DFT (LDA) run on orthorhombic TiNb2Si6 (C222, No. 21) finished: D(E) averaged from about 0.2 eV below to about 0.2 eV above EF = 0.248 states/eV per atom
MS2 run on orthorhombic ordered Sn0.2Ge0.1Si0.7 (Imm2, No. 44), sheared by +4.5% between the [001] and [100] axes finished: theoretical minimum vertical band gap = 0.254 eV
PBE+D3(BJ) run on trigonal ordered In0.5Ga0.5Sb (P3m1, No. 156) finished: theoretical band-gap energy = 0.00 eV [expt.: In0.5Ga0.5Sb (alloy, F-43m): band gap 0.34 eV]
DFT (PBEsol) run on orthorhombic Hf3SiO8 (Immm, No. 71), -1.6% [010] uniaxial strain finished: strain energy = 4.248 meV atom⁻¹, uniaxial stress σ (positive in tension) = -7.496 GPa
PET-MAD-S 1.6+D3(BJ) (machine-learned potential) run on delafossite LuAgO2 (R-3m), at 1.5 GPa finished: average volume per atom = 15.2 Å^3/atom
SCAN run on tetragonal YCrO4 (I41/a, No. 88) finished: theoretical band-gap energy = 0.00 eV
SCAN run on rhombohedral Pb8S6SeTe (R-3m, No. 166), -1.5% [0001] uniaxial strain finished: hole effective mass mh* harmonically averaged over directions = 0.133 mₑ, strain energy = 0.996 meV atom⁻¹, uniaxial stress σ (positive in tension) = -0.759 GPa
DFT (LDA) run on hexagonal BN (P-6m2, No. 187) finished: D(E) averaged from about 0.2 eV below to about 0.2 eV above EF = 0.208 states/eV per atom, mean carrier speed at the Fermi energy = 8.823 10⁵ m/s, energy relative to wurtzite = 2516 meV atom⁻¹
GFN1-xTB (tight binding) run on Rh (Fm-3m) finished: arithmetic mean of the Voigt and Reuss shear moduli = 89.07 GPa, Young's modulus (Voigt–Reuss–Hill average) = 231.8 GPa, second-order elastic constant C11 = 302.6 GPa, second-order elastic constant C12 = 139.8 GPa, second-order elastic constant C44 = 94.56 GPa, VRH Poisson's ratio = 0.301 [expt.: shear modulus 154.2 GPa (single crystal, Voigt average of elastic constants measured at room temperature), Young's modulus 378.93 GPa (A1), C11 413 GPa (single crystal), C12 194 GPa (fcc, 300 K), C44 184 GPa (fcc, 300 K), Poisson's ratio 0.26 (fcc, 293 K)]
DFT (PBE) run on trigonal Mn3Co6Ga2Ge (P-3m1, No. 164), -1.5% [11-20] uniaxial strain (remark: doubtful) finished: magnetic moment per atom = 1.09 μ_B/atom
SevenNet-l3i5 (machine-learned potential) run on tetragonal TlNb4O5F (P4/mmm, No. 123) finished: compression modulus = 118 GPa
DFT (PBEsol) run on monoclinic OsRu3As8 (C2/m, No. 12) finished: heat of formation = -0.38 eV per atom
DFT (PBE) run on monoclinic Mg3CdCu2Te6 (Pm, No. 6) finished: average volume per atom = 31.6 Å^3/atom
DFT (PBE) run on orthorhombic PbMgSSe (Pmm2, No. 25) finished: theoretical minimum vertical band gap = 0.464 eV
MACE-MPA-0+D3(BJ) (machine-learned potential) run on trigonal In2GaAlN4 (P3m1, No. 156), ordered, space group P3m1, 20% unlike pairs finished: average volume per atom = 13.3 Å^3/atom
MACE-MPA-0 (machine-learned potential) run on HfTiB4 (P6/mmm), +1.2% uniaxial strain along [0001] (remark: without LO-TO splitting) finished: maximum zone-center phonon frequency (no LO-TO splitting) = 789 cm-1
DFT (r2SCAN) run on cubic In2SiF6 (Fm-3m, No. 225) finished: average volume per atom = 16.7 Å^3/atom
DFT (PBEsol) run on KInClBr (P4mm), +2% biaxial strain in the (100) plane finished: strain energy = 2.698 meV atom⁻¹, mean in-plane normal stress in the tension-positive convention = 0.947 GPa
rSCAN run on RuNiSi (F-43m) finished: heat of formation = 0.05 eV per atom
DFT (PBE) run on trigonal In3Sb2As (P3m1, No. 156), sheared by +1.5% between the [0001] and [11-20] axes finished: strain energy = 0.434 meV atom⁻¹, shear stress component = 0.269 GPa
DFT (PBEsol) run on rhombohedral ordered GaP0.2As0.8 (R3m, No. 160) finished: lattice parameter a = 3.971 Å, cell parameter along the c axis = 48.62 Å, theoretical density = 5.095 g/cm^3, mean nearest-neighbour distance = 2.419 Å, minimum first-shell distance around P = 2.358 Å, distance from phosphorus to the furthest atom in its first coordination sphere = 2.407 Å
rigid-ion Morse (force field) run on tetragonal SnO2 (I4/m, No. 87), +1.6% [001] uniaxial strain finished: strain energy = 3.329 meV atom⁻¹, uniaxial stress σ (positive in tension) = 4.407 GPa
DFT (PBEsol) run on orthorhombic ordered In0.75Ga0.25 (Cmmm, No. 65), external pressure of 4 GPa finished: lowest optical-branch frequency at the BZ center (negative for an imaginary mode) = 38.24 cm-1
PET-OMAD-S (machine-learned potential) run on tetragonal Al2NAs (P-4m2, No. 115) finished: average volume per atom = 15.7 Å^3/atom
DFT (LDA) run on rhombohedral ScB4As5 (R3m, No. 160) finished: D(E) averaged from about 0.2 eV below to about 0.2 eV above EF = 0.398 states/eV per atom
DFT (PBEsol) run on MoReS4, two-dimensional crystal, biaxial in-plane strain ε = -0.75% finished: D(E) averaged from about 0.2 eV below to about 0.2 eV above EF = 0.477 states/eV per atom, strain energy = 1.311 meV atom⁻¹, average in-plane stress (tensile positive) = -0.946 N/m
r2SCAN+rVV10 run on Ba2CoWO6 (Fm-3m), -1.5% biaxial strain in the (001) plane finished: magnetic moment per atom = 0.30 μ_B/atom [expt.: unstrained Ba2CoWO6 (Fm-3m): saturation moment per atom 0.21 μB (in a saturating field, 1.6 K, pulsed-field magnetization)]
DFT (PBE) run on orthorhombic SrSnZr2O6 (Pmm2, No. 25) finished: lattice parameter a = 4.107 Å, b = 8.296 Å, cell parameter along the c axis = 4.337 Å, theoretical density = 5.447 g/cm^3, mean nearest-neighbour distance = 2.132 Å
DFT (PBEsol) run on trigonal Cr2MnSb3 (P-3m1, No. 164), +1% biaxial strain parallel to (0001) finished: magnetic moment per atom = 1.34 μ_B/atom
optB88-vdW run on orthorhombic TaW2MoSe8 (Pmm2, No. 25) finished: theoretical band-gap energy = 0.00 eV
DFT (PBEsol) run on trigonal Sn2GeTe3 (P-3m1, No. 164), sheared by +2.4% between the [1-100] and [0001] axes finished: theoretical band-gap energy = 0.00 eV
PBEsol0 run on tetragonal NaBr2F (P4/mmm, No. 123), external pressure of 1 GPa finished: theoretical minimum vertical band gap = 2.425 eV